Computed values

Crystal  Symmetry  Functional  Result  measured
rock salt PrAs  -  PBE+D3  lattice constant a 6.020 Å  a = 6.009 Å (NaCl type)
cesium samarium cadmium selenide CsSmCdSe3  Cmcm  B3LYP  lattice constant a 4.423 Å; lattice constant b 16.631 Å; lattice constant c 11.547 Å  a = 4.3, b = 15.779, c = 11.201 Å (153 K, diffraction, on the paper's own axes)
BiAgCs2Cl6 double perovskite  -  HSEsol  lattice constant a 10.702 Å  a = 10.751 Å (single crystal, 293 K, single-crystal X-ray diffraction)
skutterudite CoP3  -  OFR2  lattice constant a 7.685 Å  a = 7.707 Å
alpha-BeH2  Ibam  rVV10  lattice constant a 4.117 Å; lattice constant b 9.033 Å; lattice constant c 7.643 Å  a = 4.16, b = 9.082, c = 7.707 Å (diffraction, on the paper's own axes)
rock salt EuTe  -  DFT (PBE)  lattice constant a 6.538 Å  a = 6.598 Å (rock salt, bulk)
full-Heusler SnTiCo2  -  rev-vdW-DF2  lattice constant a 6.048 Å  a = 6.077 Å
lanthanum vanadium oxide LaVO4  P21/c  DFT (PBE)  lattice constant a 6.760 Å; lattice constant b 7.342 Å; lattice constant c 8.457 Å; cell angle β 125.51 degrees  b = 7.276, c = 6.724 Å (monoclinic monazite, 300 K, P21/n setting, powder XRD, on the paper's own axes)
Sc2ZnS4 thiospinel  -  AM05  lattice constant a 10.417 Å  a = 10.483 Å (spinel)
hexagonal Laves phase Al2Hf  -  rVV10  lattice constant a 5.252 Å; lattice constant c 8.703 Å  a = 5.25, c = 8.68 Å
Pd-Sn compound PdSn2  I41/acd  revPBE  lattice constant a 6.635 Å; lattice constant c 25.003 Å  a = 6.492, c = 24.363 Å (tetragonal, powder XRD)
chalcopyrite AgInS2  I-42d  DFT (PBEsol)  lattice constant a 5.803 Å; lattice constant c 11.341 Å  a = 5.828, c = 11.19 Å (chalcopyrite, L.T., 298 K)
LiF  Fm-3m  vdW-DF-cx  lattice constant a 4.050 Å  a = 4.02 Å (sodium chloride structure, 298 K)
D03 GaFe3  -  revTPSS  lattice constant a 5.674 Å  a = 5.812 Å
hcp Tl  -  SCAN  lattice constant a 3.519 Å; lattice constant c 5.514 Å  a = 3.46 Å (hex)
CuAs2O4  P42/mbc  DFT-LDA  lattice constant a 8.430 Å; lattice constant c 5.506 Å  a = 8.59, c = 5.57 Å (trippkeite, single crystal, X-ray diffraction)
Cr2GeC MAX phase  -  vdW-DF-cx  lattice constant a 2.918 Å; lattice constant c 11.879 Å  a = 2.95 Å (powder, X-ray diffraction)
rhombohedral SbI3  -  r2SCAN0  lattice constant a 7.726 Å; lattice constant c 21.847 Å  a = 7.505, c = 20.966 Å (rhombohedral, 300 K, hexagonal setting, synchrotron powder XRD)
Rb4GeP4S12  C2/c  vdW-DF2  lattice constant a 12.592 Å; lattice constant b 8.229 Å; lattice constant c 24.275 Å; cell angle β 99.91 degrees  -
LuIr2  Fd-3m  PBE+D3  lattice constant a 7.448 Å  a = 7.443 Å (C15)
L21 GaTiNi2  -  OFR2  lattice constant a 5.816 Å  a = 5.88 Å (diffraction)
Cs2Hg6S7  P42nm  rVV10  lattice constant a 14.246 Å; lattice constant c 4.235 Å  a = 13.958, c = 4.159 Å (tetragonal)
monoclinic Ga2S3  Cc  r2SCANh  lattice constant a 11.245 Å; lattice constant b 6.453 Å; lattice constant c 7.053 Å; cell angle β 121.11 degrees  a = 11.117 Å (monoclinic ordered metal-deficient zinc blende, Cc setting, powder XRD, on the paper's own axes)
In  I4/mmm  MS2  lattice constant a 3.190 Å; lattice constant c 5.017 Å  a = 4.598 Å (tetragonal, 298 K, face-centred cell)